DFT results

[r²SCAN] AgInPBr in P2/m, at 6 GPa: DOS near E_F (about ±0.4 eV) = 0.223 states/eV per atom
[GGA-PBE] Fe2WMoO8 in P2, ε_biax = +0.8% in the (010) plane: DOS near E_F (about ±0.4 eV) = 0.478 states/eV per atom, spin polarization ratio near the Fermi energy = -99.50 %, largest local spin magnetic moment μ_spin = 3.624 μ_B, strain-induced change in total energy = 0.932 meV/atom, mean in-plane stress σ_∥ (positive = tensile) = 1.841 GPa
[LDA] NbW2MoS5Te3 in Pm, -3% biaxial strain in the (001) plane: DOS near E_F (about ±0.4 eV) = 0.345 states/eV per atom, strain-induced change in total energy = 23.28 meV/atom, mean in-plane stress σ_∥ (positive = tensile) = -6.869 GPa
[GGA-PBEsol] Ni2AgTe4 in Fd-3m: DOS near E_F (about ±0.4 eV) = 0.614 states/eV per atom
[LDA] SnSe2, 2D form, lattice fixed to that of WSe2: DOS near E_F (about ±0.4 eV) = 0.511 states/eV per atom
[GGA-PBEsol] RhCo in R-3m: DOS near E_F (about ±0.4 eV) = 1.449 states/eV per atom, spin polarization ratio near the Fermi energy = -18.87 %, largest local spin magnetic moment μ_spin = 1.698 μ_B
[GGA-PBE] In5Bi3 in I4/mcm, uniaxially strained by +1.5% along [110], zero transverse strain: DOS near E_F (about ±0.4 eV) = 0.546 states/eV per atom, strain-induced change in total energy = 0.807 meV/atom, applied uniaxial stress (σ > 0 for tension) = 0.807 GPa
[GGA-PBEsol] Ti3NbO8 in Immm (remark: doubtful): DOS near E_F (about ±0.4 eV) = 0.357 states/eV per atom
[optB88-vdW] MgZr11Si8 in P4/m, lattice fixed to that of MgTi11Si8: DOS near E_F (about ±0.4 eV) = 0.501 states/eV per atom
[GGA-PBE] Rh6B2Sn5 in P-62m: DOS near E_F (about ±0.4 eV) = 0.306 states/eV per atom
[LDA] Zr3TiN2 in Imma, ordered, space group Imm2: DOS near E_F (about ±0.4 eV) = 0.527 states/eV per atom, configurational energy (Amm2 ordering taken as zero) = 6.907 meV/atom
[LDA+U] WTi2VO8 in Pm: DOS near E_F (about ±0.4 eV) = 0.164 states/eV per atom, spin polarization ratio near the Fermi energy = 19.75 %, largest local spin magnetic moment μ_spin = 1.736 μ_B
[GGA-PBE] MnFe2Co4Ni5 in Pmmm: DOS near E_F (about ±0.4 eV) = 1.011 states/eV per atom, spin polarization ratio near the Fermi energy = -19.29 %, largest local spin magnetic moment μ_spin = 2.703 μ_B
[AM05] antiperovskite Mn3ZnC in Pm-3m, spins ferromagnetic: DOS near E_F (about ±0.4 eV) = 0.825 states/eV per atom, spin polarization ratio near the Fermi energy = -27.02 %, largest local spin magnetic moment μ_spin = 2.227 μ_B; vs experiment: Mn3ZnC (Pm-3m): ordered moment = 1.3 μB (powder, for Mn, 295 K, neutron diffraction)
[SCAN] rhombohedral Bi in R-3m (remark: doubtful): DOS near E_F (about ±0.4 eV) = 0.174 states/eV per atom
[GGA-PBE] CuSeS in Pca21: DOS near E_F (about ±0.4 eV) = 0.566 states/eV per atom
[LAK] ZrTi5N6 in C2/m, ε_biax = +1% in the (001) plane: DOS near E_F (about ±0.4 eV) = 0.418 states/eV per atom
[LDA] MnGa4 in Im-3m (remark: doubtful): DOS near E_F (about ±0.4 eV) = 0.455 states/eV per atom
[GGA-PBEsol] PtNiAu2 in P2/m, lattice fixed to that of PtPdAu2 (remark: doubtful): DOS near E_F (about ±0.4 eV) = 0.981 states/eV per atom, spin polarization ratio near the Fermi energy = -27.87 %
[GGA-PBE] Ag3Bi2PSe6 in P-3m1 (remark: doubtful): DOS near E_F (about ±0.4 eV) = 0.123 states/eV per atom
[revPBE] cubic CuRh2O4, biaxially strained by +1% in the (001) plane, cell otherwise fixed (remark: doubtful): DOS near E_F (about ±0.4 eV) = 0.672 states/eV per atom
[rev-vdW-DF2] PbGe5C2 in P3m1: DOS near E_F (about ±0.4 eV) = 0.200 states/eV per atom
[AM05] ZrMo3Fe3Ge6 in Cmm2 (remark: not the ground state): DOS near E_F (about ±0.4 eV) = 0.674 states/eV per atom, spin polarization ratio near the Fermi energy = -24.12 %, largest local spin magnetic moment μ_spin = 2.199 μ_B
[r2SCAN+rVV10] Mo3SnSe8 in P-6m2: DOS near E_F (about ±0.4 eV) = 0.147 states/eV per atom
[GGA-PBEsol] CuO in Fm-3m: DOS near E_F (about ±0.4 eV) = 0.719 states/eV per atom, Hill shear modulus = 41.66 GPa, E_Hill = 117.1 GPa, Voigt-Reuss-Hill Poisson ratio ν_VRH = 0.406, speed of sound (longitudinal, polycrystalline) = 6.016 km/s, transverse wave speed c_T in a polycrystalline solid = 2.397 km/s; vs experiment: CuO (C2/c): shear modulus = 47 GPa (polycrystal, measured elastic data extrapolated to full density), Young's modulus = 125 GPa (polycrystal, measured elastic data extrapolated to full density), Poisson's ratio = 0.31 (polycrystal, measured elastic data extrapolated to full density)
[GGA-PBEsol] CsW2C6 in Fd-3m, lattice fixed to that of CsW2O6: DOS near E_F (about ±0.4 eV) = 0.442 states/eV per atom
[LDA] Ba2Zr2Ni3O8 in I4/mmm: DOS near E_F (about ±0.4 eV) = 0.514 states/eV per atom
[GGA-PBE] TaMo3Se8 in Imm2, ε_biax = +0.5% in the (010) plane (remark: doubtful): DOS near E_F (about ±0.4 eV) = 0.264 states/eV per atom
[GGA-PBE] GeWO5 in Pmma, [100] axis strained uniaxially by +0.5% (remark: doubtful): DOS near E_F (about ±0.4 eV) = 0.174 states/eV per atom
[r²SCAN] CoP3 in Im-3 (remark: doubtful): DOS near E_F (about ±0.4 eV) = 0.038 states/eV per atom
[GGA-PBE] Re3MoO12 in P4mm, lattice fixed to that of W3MoO12: DOS near E_F (about ±0.4 eV) = 0.249 states/eV per atom
[PW91] CaMn4O8 in R-3m, ε_biax = -0.5% in the (0001) plane: DOS near E_F (about ±0.4 eV) = 0.389 states/eV per atom, spin polarization ratio near the Fermi energy = -99.73 %, largest local spin magnetic moment μ_spin = 2.362 μ_B